DFT results

Calculations on SnGeSe4 (space group I-4) (-0.75% (001) biaxial strain) with PBE (remark: without LO-TO splitting) yield a highest phonon wavenumber at q = 0 (without LO–TO splitting) of 268 cm^-1.
With LDA, we obtain for Zr2CN (space group P4/mmm) (remark: without LO-TO splitting) a highest phonon wavenumber at q = 0 (without LO–TO splitting) of 531 cm^-1.
With PBE, we obtain for the magnesium zinc oxide Mg2Zn3O5 (space group Cm) (remark: without LO-TO splitting) a highest phonon wavenumber at q = 0 (without LO–TO splitting) of 562 cm^-1.
Calculations on Mg4H7F (space group Amm2) ([010] axis strained uniaxially by -1%) with PBEsol (remark: without LO-TO splitting) yield a highest phonon wavenumber at q = 0 (without LO–TO splitting) of 1488 cm^-1.
Calculations on the Ti-Nb-Ga compound TiNbGa2 (space group Pmmm) (-2.25% biaxial strain in (001), no Poisson relaxation) with LDA (remark: without LO-TO splitting) yield a highest phonon wavenumber at q = 0 (without LO–TO splitting) of 299 cm^-1.
Calculations on the Au-Sc-Zn compound AuScZn2 (space group Fm-3m) with PET-MAD-S 1.6 (machine-learned potential) (remark: without LO-TO splitting) yield a highest phonon wavenumber at q = 0 (without LO–TO splitting) of 249 cm^-1.
Calculations on K2BrI (space group P4/mmm) with PET-OMAD-S (machine-learned potential) (remark: without LO-TO splitting) yield a highest phonon wavenumber at q = 0 (without LO–TO splitting) of 128 cm^-1.
As measured, unstrained IrO2 (rutile, P42/mnm) has a highest zone-centre phonon of 752 cm⁻¹ (A1g, highest of Raman-active modes only, Raman scattering). With vdW-DF-C09, we obtain for the iridium oxide IrO2 (space group P42/mnm) (-0.75% (001) biaxial strain) (remark: without LO-TO splitting) a highest phonon wavenumber at q = 0 (without LO–TO splitting) of 784 cm^-1.
Calculations on a sheet of zirconium tin sulfide ZrSnS4 (uniaxial strain of +0.8% in the sheet plane, transverse to the shortest primitive vector) with PET-MAD-S 1.6 (machine-learned potential) (remark: without LO-TO splitting) yield a highest phonon wavenumber at q = 0 (without LO–TO splitting) of 350 cm^-1.
With GFN1-xTB (tight binding), we obtain for CoNiSi4 (space group P4/mmm) (-4.5% biaxial strain in the (001) plane, other dimensions held) (remark: without LO-TO splitting) a highest phonon wavenumber at q = 0 (without LO–TO splitting) of 446 cm^-1.
Calculations on In2Al3N2As3 (space group R3m) with MACE-MPA-0 (machine-learned potential) (remark: without LO-TO splitting) yield a highest phonon wavenumber at q = 0 (without LO–TO splitting) of 671 cm^-1.
Calculations on the magnesium zinc oxide Mg3ZnO4 (space group Cmmm) ([010] axis strained uniaxially by -2.4%) with rigid-ion Morse (force field) (remark: without LO-TO splitting) yield a highest phonon wavenumber at q = 0 (without LO–TO splitting) of 717 cm^-1.
Calculations on InAlSb2 (space group P3m1) with LDA (remark: without LO-TO splitting) yield a highest phonon wavenumber at q = 0 (without LO–TO splitting) of 314 cm^-1.
Experiment gives GaN (P63mc) a highest zone-centre phonon of 692 cm⁻¹ (300 K, inelastic x-ray scattering). With PBEsol, we obtain for hexagonal GaN (remark: without LO-TO splitting) a highest phonon wavenumber at q = 0 (without LO–TO splitting) of 677 cm^-1.
Calculations on CuPt-type InGaAs2 (+4.5% (0001) biaxial strain) with PET-OMat-S (machine-learned potential) (remark: without LO-TO splitting) yield a highest phonon wavenumber at q = 0 (without LO–TO splitting) of 225 cm^-1.
Calculations on the tin silicide SnSi2 (space group I-4m2) (+1.6% biaxial strain in (110), no Poisson relaxation) with LDA (remark: without LO-TO splitting) yield a highest phonon wavenumber at q = 0 (without LO–TO splitting) of 436 cm^-1.
Calculations on RhCo5Al6 (space group P4/mmm) with MACE-MPA-0 (machine-learned potential) (remark: without LO-TO splitting) yield a highest phonon wavenumber at q = 0 (without LO–TO splitting) of 374 cm^-1.
Calculations on CsPbI2Br (space group P4/mmm) (at a pressure of 1 GPa) with PBEsol (remark: without LO-TO splitting) yield a highest phonon wavenumber at q = 0 (without LO–TO splitting) of 122 cm^-1.
Calculations on the Ni-Ag compound NiAg2 (space group I4/mmm) with PBEsol (remark: without LO-TO splitting) yield a highest phonon wavenumber at q = 0 (without LO–TO splitting) of 218 cm^-1.
Calculations on WRu2 (space group P-3m1) with r2SCAN (remark: without LO-TO splitting) yield a highest phonon wavenumber at q = 0 (without LO–TO splitting) of 219 cm^-1.
With GFN1-xTB (tight binding), we obtain for the tin silicide SnSi7 (space group P-43m) (remark: without LO-TO splitting) a highest phonon wavenumber at q = 0 (without LO–TO splitting) of 437 cm^-1.
With SevenNet-l3i5 (machine-learned potential), we obtain for the protactinium carbide PaC (space group Fm-3m) (remark: without LO-TO splitting) a highest phonon wavenumber at q = 0 (without LO–TO splitting) of 244 cm^-1.
With PBE+D3, we obtain for Sb2Se2Te (space group R-3m) (+3% biaxial strain in the (0001) plane) (remark: without LO-TO splitting) a highest phonon wavenumber at q = 0 (without LO–TO splitting) of 179 cm^-1.
Calculations on Li2ZnNb2O7 (space group I4/mmm) with MACE-MPA-0 (machine-learned potential) (remark: without LO-TO splitting) yield a highest phonon wavenumber at q = 0 (without LO–TO splitting) of 767 cm^-1.